First-principles data

| Crystal | Space group | Case | Functional | Remark | Result | measured |
|---|---|---|---|---|---|---|
| cubic spinel Ge3N4 | - | - | PBE | - | lattice constant a 8.320 Å; density 6.318 g/cm³; mean distance to the nearest neighbour 1.948 Å; shortest distance from Ge to its first shell of neighbours 1.922 Å; longest distance from Ge to its first shell of neighbours 2.013 Å | a = 8.213 Å (powder, X-ray diffraction), density = 6.57 g/cm³ (γ, spinel) |
| orthorhombic HgZnSeTe | Pmm2 | - | PBE+D3(BJ) | - | calculated band gap 0.0 eV | - |
| cubic Pb2FeNbO6 | Fm-3m | FM state | PBEsol+U | - | calculated band gap 1.4 eV | PbFe0.5Nb0.5O3 (perovskite, Cm): band gap = 2.55 eV (powder, UV-Vis spectroscopy) |
| CuPt-ordered InGaAs2 | R3m | (0001) in-plane biaxial strain of +2% | MACE-MPA-0 (machine-learned potential) | without LO-TO splitting | highest zone-center phonon frequency 233 cm-1 | - |
| orthorhombic In2Ga3N2As3 | Imm2 | under uniaxial strain of +0.5% in the [100] direction | PET-MAD-S 1.6 (machine-learned potential) | - | volume 20 Å³/atom | - |
| Al4PAs3 | Pmm2 | - | GFN1-xTB (tight binding) | without LO-TO splitting | highest zone-center phonon frequency 404 cm-1 | - |
| SrRuO3 | I4/mcm | +1% uniaxial strain along [110] | PBE | - | volume 12 Å³/atom | unstrained SrRuO3 (Pnma): volume = 12.08 Å³/atom (diffraction) |
| TlAgI2 | P4/mmm | - | LDA | - | formation energy -0.5 eV/atom | - |
| MnCoS | F-43m | at 6 GPa | RPBE | - | net magnetic moment 1.3 μB/atom | - |
| orthorhombic Ge2SiC | Pmm2 | under uniaxial strain of +2% in the [010] direction | r2SCAN | - | lowest optical phonon at the zone centre (negative if imaginary) 140.9 cm⁻¹ | - |
| rhombohedral CsBiO2 | R-3m | - | mBJ | - | hole mass (harmonic mean over directions) 1.998 m_e | - |
| orthorhombic Nb3TaO8 | C222 | - | PBE | - | calculated band gap 0.0 eV | - |